{"formula": "ZrVSe2Te2", "case": "ultrathin sheet", "xc": "PBE", "remark": "doubtful", "largest single-site spin moment (m_max) [Bohr magnetons]": 1.189}
{"formula": "CsTiSSe", "sg": "Pmm2", "xc": "MACE-MPA-0 (machine-learned potential)", "ΔHf [eV atom⁻¹]": -1.06}
{"formula": "ordered Si0.5Ge0.5", "sg": "Imm2", "experiment": "Si0.5Ge0.5 (alloy, amorphous): optical gap 1.43 eV (film, hydrogenated a-Si,Ge:H, about 50 at.% Ge, magnetron sputtered, Tauc plot)", "xc": "LDA", "calculated Eg [eV]": 0.38}
{"formula": "TiGePTe2", "case": "ultrathin sheet, biaxial in-plane strain ε = +1%", "xc": "PBEsol", "remark": "doubtful", "work function Φ [eV]": 4.99}
{"formula": "Sn2Ge5Si", "sg": "Pm", "case": "+4.5% uniaxial strain along [100]", "xc": "HSE06", "remark": "doubtful: the step to a band edge, which was taken from another method's bands, may not hold here", "calculated minimum direct band gap [eV]": 0.233}
{"formula": "indium(III) arsenate (InAsO4)", "sg": "Cmcm", "xc": "PBE", "remark": "without LO-TO splitting", "highest Γ-point phonon frequency [1/cm]": 804}
{"formula": "ordered Hf0.5Ti0.5C", "sg": "P4/mmm", "xc": "r²SCAN+SOC", "DOS near EF (about ±0.2 eV) [states/eV per atom]": 0.127}
{"formula": "ordered PdGe0.25Si0.75", "sg": "R3", "xc": "PBEsol", "DOS near EF (about ±0.2 eV) [states/eV per atom]": 0.291}
{"formula": "TaNb5N6", "sg": "P-6m2", "case": "+1.2% (0001) biaxial strain", "xc": "MACE-MPA-0 (machine-learned potential)", "volume [Å³/atom]": 11.0}
{"formula": "ordered Ga0.2Al0.8Sb", "sg": "R3m", "case": "+0.75% (0001) biaxial strain", "xc": "PBE", "conduction-band effective mass [m0]": 0.05}
{"formula": "SnGeSeTe", "sg": "Pmc21", "xc": "rev-vdW-DF2", "volume [Å³/atom]": 27.8}
{"formula": "Sn3GeSi2N8", "sg": "Pm", "case": "-2.25% biaxial strain in the (001) plane, other dimensions held", "xc": "PBE", "strain-induced change in total energy [meV atom⁻¹]": 14.49, "half-trace of the in-plane stress tensor (compression negative) [GPa]": -7.412}
{"formula": "YInAl6O12", "sg": "P1", "xc": "r2SCAN", "volume [Å³/atom]": 10.8}
{"formula": "SrCdOsO4", "sg": "I4mm", "xc": "PBEsol", "calculated Eg [eV]": 0.00}
{"formula": "Co2PtNi", "sg": "Pmmm", "xc": "PBE", "DOS near EF (about ±0.2 eV) [states/eV per atom]": 1.140, "avg. Fermi velocity vF [10⁵ m/s]": 2.827, "spin polarisation near the Fermi level [%]": -72.19, "largest single-site spin moment (m_max) [Bohr magnetons]": 1.805, "intraband plasma frequency ωp (isotropic average) [eV]": 5.963, "orientationally averaged ρλ figure of merit [10⁻¹⁶ Ω m²]": 6.883}
{"formula": "ZnSiO3", "sg": "Ibam", "case": "started as C2/c", "experiment": "ZnSiO3 (C2/c): volume 11.05 Å³/atom (diffraction)", "xc": "rigid-ion Morse (force field)", "volume [Å³/atom]": 14.1}
{"formula": "GeSi5N8", "sg": "Pm", "case": "-1.5% uniaxial strain along [010]", "xc": "PBE", "lattice parameter along the a axis [Å]": 7.744, "lattice parameter b [Å]": 2.911, "c lattice constant [Å]": 7.768, "volumetric mass density [g/cm3]": 3.553, "⟨dNN⟩ [Å]": 1.746, "minimum first-shell distance around Si [Å]": 1.724}
{"formula": "Pb5SeTe4", "sg": "I4/mmm", "xc": "PBEsol", "orientationally averaged effective hole mass (harmonic average) [m0]": 0.106}
{"formula": "IrCu", "sg": "P-6m2", "xc": "SCAN", "ΔHf [eV atom⁻¹]": 0.11}
{"formula": "InGaNAs", "sg": "Pmm2", "xc": "PET-OMat-S (machine-learned potential)", "bulk modulus B0 [GPa]": 80}
{"formula": "ordered MoS0.25Se1.25Te0.5", "sg": "P3m1", "case": "P3m1 configuration, 4% heteroatomic pairs", "xc": "LDA", "remark": "doubtful: it includes the strain energy of another functional's geometry", "E − E(P3m1 order, 12% unlike pairs) [meV atom⁻¹]": 1.090}
{"formula": "ordered Zr0.5Ti0.5O2", "sg": "C2/m", "case": "-0.5% (001) biaxial strain", "xc": "rigid-ion Morse (force field)", "strain-induced change in total energy [meV atom⁻¹]": 0.746, "half-trace of the in-plane stress tensor (compression negative) [GPa]": -1.867}
{"formula": "β-SnSe", "sg": "Cmcm", "experiment": "formation enthalpy -94.5 kJ/mol, or -0.49 eV/atom (β, 298 K)", "xc": "MACE-MPA-0 (machine-learned potential)", "remark": "doubtful: it includes the strain energy of another functional's geometry", "ΔHf [eV atom⁻¹]": -0.43}
{"formula": "B4 magnesium sulphide", "case": "initially wurtzite", "xc": "WC", "remark": "doubtful: it includes the strain energy of another functional's geometry", "energy relative to the rock-salt phase [meV atom⁻¹]": 71.25}
{"formula": "Fe3Co5", "sg": "Pmm2", "case": "+1.6% biaxial strain in the (010) plane", "xc": "LDA", "remark": "doubtful", "magnetic moment [μB per atom]": 0.93}
{"formula": "ZrTiVN", "sg": "P-6m2", "case": "-2% (0001) biaxial strain", "xc": "PBEsol", "lattice parameter along the a axis [Å]": 2.949, "c lattice constant [Å]": 14.41, "volumetric mass density [g/cm3]": 6.243, "⟨dNN⟩ [Å]": 2.303, "minimum first-shell distance around Zr [Å]": 2.228, "longest Zr–X distance (X = first-shell neighbor) [Å]": 2.228}
{"formula": "ordered Si0.5Ge0.5O2", "sg": "Cmmm", "xc": "LDA", "calculated Eg [eV]": 2.87}
{"formula": "ordered W0.5Mo0.5Si2", "sg": "P2", "case": "ε_biax = +1.5% in the (100) plane, all other strains zero", "xc": "PBEsol", "⟨dNN⟩ [Å]": 2.587, "minimum first-shell distance around W [Å]": 2.600, "longest W–X distance (X = first-shell neighbor) [Å]": 2.681}
{"formula": "ordered Cd0.5Zn0.5Te", "sg": "P-4m2", "xc": "PBE0", "calculated Eg [eV]": 2.43}
{"formula": "TlGaSeTe", "sg": "P4mm", "xc": "PBEsol", "DOS near EF (about ±0.2 eV) [states/eV per atom]": 0.403, "avg. Fermi velocity vF [10⁵ m/s]": 6.531}
{"formula": "HfGeZr2O8", "sg": "P1", "case": "uniaxially strained by +0.75% along [100]", "xc": "HSE06@PBE", "calculated minimum direct band gap [eV]": 5.809}
{"formula": "ZrRuN2", "sg": "P4/mmm", "xc": "PBE", "volume [Å³/atom]": 11.1}